DFT results

crystal	space group	system	lab value	theory	remark	result
w-indium(III) nitride	-	-	Vickers hardness = 11.2 GPa, Debye temperature = 660 K (wurtzite, calorimetric, calorimetry); InN (P63mc): C44 = 55 GPa (film, grazing-incidence inelastic x-ray scattering)	GFN1-xTB (tight binding)	-	elastic tensor component C44 22.86 GPa; Poisson's ratio (Voigt–Reuss–Hill average) 0.335; empirically estimated Vickers hardness 4.314 GPa; isotropic aggregate V_P 4.326 km s⁻¹; transverse acoustic velocity v_T in polycrystalline form 2.157 km s⁻¹; Θ_D (elastic) 278.0 K
GeSi3	R3m	-0.75% biaxial strain in the (0001) plane	-	SevenNet-l3i5 (machine-learned potential)	-	volume 21.0 Å³ per atom
PtPdSe₃S	P2₁	uniaxial strain ε = -1.5% along [010]	-	rev-vdW-DF2	-	theoretical bandgap energy 0.42 eV
3C-SiC	F-43m	-	-	GGA-PBE	doubtful: it includes the strain energy of another functional's geometry	energy relative to the P3m1 phase 0.32 meV per atom
LiO₄Br	-	sheet, in the LiO₄I lattice	-	GGA-PBEsol	-	ionization potential 8.23 eV
ScInP₂	P4/mmm	-	-	GGA-PBEsol	-	N(E) within ~0.2 eV of E_F 0.338 states/eV per atom; ⟨v_F⟩ 5.477 10⁵ m/s
Cu₆NBr₃	Fm3̄m	-	-	GGA-PBEsol	doubtful: the gap is so narrow that the bands may be inverted	m_e* 0.28 m_0
Li3P	Fm-3m	-	Li3P (Na3As type, P63/mmc): density = 1.43 g/cm³ (298 K)	GGA-PBEsol	-	theoretical density 1.646 g/cc; unit cell dimension a 5.935 angstrom
InAlO₃	R3m	(112̄0) in-plane biaxial strain of -2%	-	GGA-PBEsol	-	E(ε) − E(0) 8.666 meV per atom; average in-plane normal stress (+ tensile, − compressive) -6.053 GPa
GeSi3O8	Cmmm	-	-	GGA-PBE	-	unit cell dimension a 6.046 angstrom; lattice constant b 6.098 angstrom; c-axis lattice parameter 5.500 angstrom; theoretical density 4.665 g/cc; mean nearest-neighbour distance 1.791 angstrom
InSb₃Se₃Te₃	Cm	-	-	DFT-LDA	doubtful	N(E) within ~0.2 eV of E_F 0.048 states/eV per atom
ZnB2CSi	Pmn21	+2.4% uniaxial strain along [100]	-	GGA-PBEsol	-	volume 12.6 Å³ per atom
Cs₂PdF₆	Fm3̄m	uniaxial strain ε = -1% along [111]	-	r²SCAN	-	theoretical min. direct gap 2.788 eV
W₂MoO₉	P4/mmm	-	-	MACE-MPA-0 (machine-learned potential)	-	volume 14.4 Å³ per atom
ordered Sc₀.₅In₀.₅N	R3̄m	-	-	mBJ	-	hole effective mass (harmonic mean over directions) 0.497 m_0
In2SeS	P-6m2	-	-	SevenNet-0+D3(BJ) (machine-learned potential)	-	incompressibility 38 GPa
PVO3	P4mm	at 5 GPa	-	CHGNet 0.3.0 (machine-learned potential)	doubtful: it relaxed to a cell whose proportions differ from the given one's by over 8%	volume 12.5 Å³ per atom
IrCu₂Al₃	Cmmm	(001) in-plane biaxial strain of +1.2%	-	GGA-PBEsol	-	N(E) within ~0.2 eV of E_F 0.262 states/eV per atom; E(ε) − E(0) 1.731 meV per atom; average in-plane normal stress (+ tensile, − compressive) 1.846 GPa
Co₃NiIn₂	Amm2	-	-	GGA-PBE	-	N(E) within ~0.2 eV of E_F 1.321 states/eV per atom; DOS spin polarization near E_F -65.17 %; maximum atom-resolved spin moment 1.471 μ_B
WC-type niobium mononitride	-	(0001) in-plane biaxial strain of -1.6%	-	PW91	-	N(E) within ~0.2 eV of E_F 0.104 states/eV per atom
ordered Sb₂Se₂.₅S₀.₅	-	sheet, uniaxially strained in-plane by -0.8%, normal to a shortest lattice vector	-	GGA-PBEsol	-	transverse in-plane strain ε_trans 0.094 %
SbTaCl₈	Cmmm	at a pressure of 2 GPa	-	PET-OMat-S+D3(BJ) (machine-learned potential)	-	volume 24.6 Å³ per atom
Fe₆PtNi	P4/mmm	(110) in-plane biaxial strain of -2.25%	-	DFT-LDA	-	theoretical bandgap energy 0.00 eV
GaPN₂O	Cm	(001) in-plane biaxial strain of +1.5%	-	GGA-PBEsol	-	E(ε) − E(0) 5.146 meV per atom; average in-plane normal stress (+ tensile, − compressive) 4.812 GPa